Computed values

PET-MAD (a learned potential that was trained on r2SCAN), at its own relaxed structure and not DFT's gives InBr (Cmcm, #63) a formation energy per atom of -0.77 eV atom⁻¹. When InBr (Cmcm) is measured, the formation enthalpy is -176 kJ/mol (orthorhombic).
AM05 predicts that Cs2HgSe2 (Pbam) has a unit cell dimension a of 8.351 Å, a lattice constant b of 10.515 Å and a lattice parameter c of 4.812 Å. When it is measured, a = 8.185, b = 10.33, c = 4.711 Å (single crystal, 100 K, single-crystal X-ray diffraction, on the paper's own axes).